Calculated properties

* TiNiSi (F-43m): PET-MAD-S 1.6 (machine-learned potential) volume 14.1 Å³ per atom; vs observed: TiNiSi (Pnma): volume = 13.19 Å³/atom (diffraction)
* TiNb4C2N3 (R-3m): PET-OMAD-S (machine-learned potential) volume 10.5 Å³ per atom
* LiTaO3 (R-3c): PBE+rVV10L volume 10.8 Å³ per atom; vs observed: LiTaO3 (R3c): volume = 10.56 Å³/atom (diffraction)
* TaW$_{2}$Ge$_{3}$Si$_{3}$ (Cm): PBEsol volume 14.4 Å³ per atom